DFT results

At the DFT-LDA level, 4H-SiC (P63mc) (+1.5% biaxial strain in the (0001) plane) shows a total (electronic + ionic) dielectric constant of 10.6. Experimentally, SiC (4H, P63mc) has a static permittivity of 10 (298 K, undoped). According to DFT-LDA, SrTiO<sub>3</sub> (#99) has a total (electronic + ionic) dielectric constant of 748.6. In experiments on SrTiO3 (Pm-3m), the static permittivity is 310 (293 K). At the GGA-PBEsol level, normal spinel Mg<sub>2</sub>SnO<sub>4</sub> (#227) (at a pressure of 5 GPa) shows a total (electronic + ionic) dielectric constant of 9.4. Measurements on Mg2SnO4 (alloy, Fd-3m) at ambient pressure find a static permittivity of 7.6 (microwave cavity). According to PBE+D3(BJ), W<sub>4</sub>SeS<sub>7</sub> (#160) (+0.5% (0001) biaxial strain) has a total (electronic + ionic) dielectric constant of 12.1. According to DFT-LDA, InAlN<sub>2</sub> (#156) (remark: doubtful) has a total (electronic + ionic) dielectric constant of 10.4. According to GGA-PBEsol, ScPb2NbO6 (Amm2) (+1% biaxial strain in the (001) plane) has a total (electronic + ionic) dielectric constant of 53.7. At the GGA-PBEsol level, CsAuTe (#51) (remark: doubtful) shows a total (electronic + ionic) dielectric constant of 10.1. At the GGA-PBEsol level, KCaCO<sub>3</sub>F (#187) (-1.2% (0001) biaxial strain) shows a total (electronic + ionic) dielectric constant of 7.7. According to GGA-PBE, Ga<sub>5</sub>AlN<sub>6</sub> (#156) (biaxially strained by -3.6% in the (10-10) plane, cell otherwise fixed) has a total (electronic + ionic) dielectric constant of 9.5. According to GGA-PBE, Ba<sub>2</sub>AlTaO<sub>6</sub> (#123) has a total (electronic + ionic) dielectric constant of 53.5. According to GGA-PBE, ScGaN<sub>2</sub> (#156) has a total (electronic + ionic) dielectric constant of 13.3. According to GGA-PBE, Ga<sub>2</sub>Al<sub>2</sub>P<sub>3</sub>As (#38) has a total (electronic + ionic) dielectric constant of 12.2. At the r2SCAN+D3(BJ)-ATM level, Al<sub>3</sub>AsSb<sub>2</sub> (#156) (remark: doubtful) shows a total (electronic + ionic) dielectric constant of 11.1. According to GGA-PBEsol, K<sub>5</sub>CuSb<sub>2</sub> (#166) (+2.4% (0001) biaxial strain) (remark: doubtful) has a total (electronic + ionic) dielectric constant of 16.5. According to DFT-LDA, K<sub>4</sub>CdP<sub>2</sub> (#166) (uniaxial strain ε = +3% along [0001]) (remark: doubtful) has a total (electronic + ionic) dielectric constant of 8.4. At the PBE+D3(BJ) level, orthorhombic SiS<sub>2</sub> shows a total (electronic + ionic) dielectric constant of 5.5. According to r²SCAN, SnSi7C8 (Pm) has a total (electronic + ionic) dielectric constant of 10.4. At the r²SCAN level, Ga<sub>5</sub>AlP<sub>6</sub> (#21) (biaxially strained by +2.4% in the (001) plane, cell otherwise fixed) shows a total (electronic + ionic) dielectric constant of 11.6. According to GGA-PBEsol, SnSiO4 (I41/amd) has a total (electronic + ionic) dielectric constant of 12.0. According to GGA-PBE, K5RbS6 (Amm2) has a total (electronic + ionic) dielectric constant of 6.1. According to r²SCAN, La2GeSiO7 (Cm) has a total (electronic + ionic) dielectric constant of 11.3. According to GGA-PBE, KYS<sub>2</sub> (#166) (+3% (0001) biaxial strain) has a total (electronic + ionic) dielectric constant of 13.7. At the GGA-PBEsol level, BaHfN<sub>2</sub> (#160) (-2.4% (0001) biaxial strain) shows a total (electronic + ionic) dielectric constant of 12.5. According to GGA-PBEsol, ferroelectric LiNbO3 (R3c) (-0.8% uniaxial strain along [0001]) has a total (electronic + ionic) dielectric constant of 39.3. In the lab, unstrained LiNbO3 (R3c) shows a static permittivity of 28 (single crystal, along polar axis).